Crystal & Symmetry & System & measured & Functional & Remark & Volume [Å³ per atom] \\
\hline
potassium lanthanum titanium oxide (KLaTi$_2$O$_6$) & #123 & - & - & SevenNet-l3i5 (machine-learned potential) & - & 12 \\
SiO2 & Ima2 & +1% biaxial strain in the (001) plane & unstrained SiO2 (P3121): volume = 12.58 Å³/atom (diffraction) & GGA-PBEsol & - & 19 \\
intermetallic MoRu & #187 & +1.2% biaxial strain in the (0001) plane & - & r²SCAN+SOC & - & 15 \\
TaMoP2Cl2 & P-6m2 & - & - & DFT-LDA & - & 17 \\
GeSc$_2$SeTe$_3$ & #44 & -3% uniaxial strain along [010] & - & DFT-LDA & - & 25 \\
lanthanum titanium cobalt oxide (La$_2$TiCoO$_6$) & #225 & - & - & r²SCAN & - & 12 \\
ordered Cd$_{0.5}$Zn$_{0.5}$S & #186 & -1% biaxial strain in the (10-10) plane & - & DFT-LDA & - & 21 \\
rock-salt ScAs & Fm-3m & - & volume = 20.39 Å³/atom (diffraction) & r²SCAN & - & 21 \\
WMo2Si6 & C222 & -3% biaxial strain in the (001) plane & - & PET-MAD-S 1.6 (machine-learned potential) & - & 13 \\
Al$_3$P$_2$As & #156 & - & - & r²SCAN & - & 21 \\
GeSi$_2$N$_4$ & #6 & -0.8% biaxial strain in the (001) plane & - & GFN1-xTB (tight binding) & - & 12 \\
ordered ZnS$_{0.625}$Se$_{0.375}$ & #156 & -1% uniaxial strain along [1-100] & - & Stillinger-Weber (force field) & - & 21 \\
ordered Cs$_{0.5}$Rb$_{0.5}$PbBr$_3$ & #123 & - & - & PET-MAD-S 1.6 (machine-learned potential) & - & 42 \\
intermetallic NbCoAl$_2$ & #123 & no spin & - & GGA-PBEsol & - & 14 \\
intermetallic LiPt$_7$ & #225 & -0.8% uniaxial strain along [110] & unstrained LiPt7 (Fm-3m): volume = 14.41 Å³/atom (diffraction) & GGA-PBE & - & 15 \\
zirconium molybdenum nitride (ZrMoN$_2$) & #164 & - & - & PET-OMAD-S (machine-learned potential) & - & 11 \\
ilmenite-type ZnSnO3 & R-3 & +2% biaxial strain in the (0001) plane & - & PET-OMat-S (machine-learned potential) & - & 12 \\
lanthanum ruthenium vanadium oxide (La$_2$RuVO$_6$) & #123 & - & - & SevenNet-l3i5 (machine-learned potential) & - & 13 \\
V2WHf2C5 & R-3m & - & - & GGA-PBEsol & - & 10 \\
lithium silver aluminum nitride (Li$_2$AgAlN$_2$) & #31 & at 3 GPa & - & GGA-PBE & - & 10 \\
AlOCl & Pmmn & -1% uniaxial strain along [100] & unstrained AlOCl (Pmmn): volume = 16.71 Å³/atom (diffraction) & PBE+D3 & - & 15 \\
ordered Si$_{0.5}$Sn$_{0.5}$ & #221 & - & - & GGA-PBE & - & 22 \\
GeSi$_2$ & #119 & +1% biaxial strain in the (001) plane & - & SCAN & - & 21 \\
Sb$_3$N$_5$ & #63 & - & - & revPBE & - & 15 \\
3R-molybdenum(IV) selenide & - & +1% biaxial strain in the (0001) plane & - & GFN1-xTB (tight binding) & doubtful: it relaxed to a cell whose proportions differ from the given one's by over 8% & 21 \\
intermetallic Mn$_4$Hg$_3$Pd & #229 & - & - & MACE-MPA-0 (machine-learned potential) & - & 17 \\
sodium tungsten oxide (NaWO$_3$) & #221 & - & volume = 11.50 Å³/atom (diffraction) & GGA-PBEsol & - & 12 \\
Zr$_3$Si$_3$N$_8$ & #174 & - & - & PET-MAD-S 1.6 (machine-learned potential) & - & 14 \\
intermetallic W$_3$Al & #223 & - & - & r²SCAN & - & 15 \\
SnRuSr$_{2}$O$_{6}$ & I4/m & +2.4% uniaxial strain parallel to [100] & - & GGA-PBE & not the ground state & 13 \\
cuprite (dicopper oxide) & - & - & volume = 12.97 Å³/atom (diffraction) & PET-MAD-S 1.6 (machine-learned potential) & - & 13 \\
GaCuOS & #156 & - & - & GGA-PBEsol & - & 15 \\